First-principles data

Crystal, Symmetry, System, Method, Result, lab value
PtSr2O3, Immm, -, r2SCAN, magnetization M 0.00 μ_B/atom, -
PbCaN2, P-4m2, no spin, r2SCAN, theoretical density 6.33 g/cm3; cohesive energy 3.66 eV per atom; Fermi-level density of states 0.011 per eV per atom, -
CaLiP, Pnma, -, AFQMC on cohesion (against r2SCAN), auxiliary-field quantum Monte Carlo correction to the cohesive energy -0.07 eV per atom, -
BeLi2I4, I-4, -, HSE06, computed band gap E_g 4.94 eV, -
ferberite (FeWO4), P2/c, -, r2SCAN+U, average volume per atom 11.3 Å^3/atom, volume 11.13 Å³/atom (diffraction)
Li3OCl, Pm-3m, -, HSE06, computed direct gap E_g^dir 6.43 eV, -
AlMgLiH6, P321, -, r2SCANh, computed direct gap E_g^dir 4.94 eV; theoretical density 1.35 g/cm3; formation energy ΔE_cp relative to the most competing phases -13 meV atom⁻¹, -
TiWN2, P4/mmm, (110) surface, r2SCAN, E_surf 1.07 J m⁻², -
Ni2Gd2O5, P4/mmm, -, r2SCAN+U, largest atom-resolved magnetic moment 6.96 Bohr magnetons; net magnetization 0.00 T; E(lowest non-FM order) − E(FM) -92 meV per magnetic atom, -
AgCoHf4, P4/mmm, -, r2SCAN, bulk modulus B_0 125 GPa, -
CoErB, Pnma, -, r2SCAN, formation energy per atom -0.39 eV per atom, -
PbSn3Te4, Pm-3m, -, r2SCAN+rVV10, formation energy per atom -0.33 eV per atom, -
Co2Sc3Si3, Cmcm, -, r2SCAN, bulk modulus B_0 126 GPa, -
Fe11O12, P-1, -, r2SCAN+U+rVV10, largest atom-resolved magnetic moment 3.87 Bohr magnetons; net magnetization 0.00 T; E(lowest non-FM order) − E(FM) -54 meV per magnetic atom, -
TcSc3, P6_3/mmc, -, r2SCAN, magnetization M 0.00 μ_B/atom, -
C3N3F3, C2/c, -, r2SCAN+D4, theoretical density 1.86 g/cm3; formation energy ΔE_cp relative to the most competing phases 174 meV atom⁻¹, -